Q: What does SevenNet-0 (machine-learned potential) give for Fe2CoPt (P-6m2)?
A: The formation energy from the elements is 0.00 eV/atom.

Q: What does PW91 give for the chromium molybdenum oxide Cr2MoO9 (Cmmm)?
A: The atomic volume is 13.7 A^3/atom.

Task: estimate the rigid-ion Morse (force field) result for the barium strontium titanium oxide BaSr2Ti3O9 (P4/mmm) (+1.6% (001) biaxial strain, out-of-plane dimension fixed).
Answer: strain energy per atom 6.936 meV/atom and average in-plane stress (σxx + σyy)/2 (tensile > 0) 5.396 GPa

Q: What does PET-OMat-S (machine-learned potential) give for BaSrZrSnO6 (F-43m) (+1.5% strain applied along the [001] axis)?
A: The atomic volume is 14.7 A^3/atom.

Task: estimate the hybrid DFT (HSE06) result for In5P3As2 (I-4m2).
Answer: theoretical band gap Eg 0.74 eV
Experimentally, In5P3As2 (alloy, F-43m) has a band gap of 0.93 eV (film, 4 K, photoluminescence).

Q: What does DFT (r2SCAN) give for a two-dimensional (2D) nanosheet of NbSeTe?
A: The N(E) within ~0.2 eV of EF is 0.930 states/eV per atom.

Task: estimate the PBE+D3(BJ) result for Sb2Te3 (antimony telluride) (Pnma) (ε_biax = +1% in the (100) plane).
Answer: a 12.35 angstrom, lattice constant b 4.259 angstrom, c 12.14 angstrom, volumetric mass density 6.514 g/cc, mean NN distance 2.910 angstrom and minimum distance from Te to its nearest neighbors 2.851 angstrom
In experiments on unstrained Sb2Te3 (R-3m), the density is 6.44 g/cm³ (298 K).

Task: estimate the WC result for the zirconium vanadium nitride ZrVN2 (P4/mmm) (remark: doubtful).
Answer: spin polarization near the Fermi level 35.68 % and max. atomic spin moment ms 0.783 μ_B

Q: What does MACE-MPA-0 (machine-learned potential) give for Ta3Nb3C2B4 (P-3m1)?
A: The atomic volume is 11.9 A^3/atom.

Q: What does revPBE+U give for rutile-type vanadium(II) fluoride (ε_biax = +1% in the (001) plane)?
A: The net magnetization is 1.00 Bohr magnetons per atom.

Q: What does DFT (PBEsol) give for Mn2SSe (C2/m) (-0.8% strain applied along the [001] axis)?
A: The max. atomic spin moment ms is 4.038 μ_B, the strain energy per atom is 0.378 meV/atom and the uniaxial normal stress (compression negative) is -0.809 GPa.

Task: estimate the DFT (PBEsol) result for the hafnium zirconium niobium oxide HfZr2NbO8 (P-4m2) (ε_biax = -1.5% in the (110) plane).
Answer: strain energy per atom 7.019 meV/atom and average in-plane stress (σxx + σyy)/2 (tensile > 0) -6.839 GPa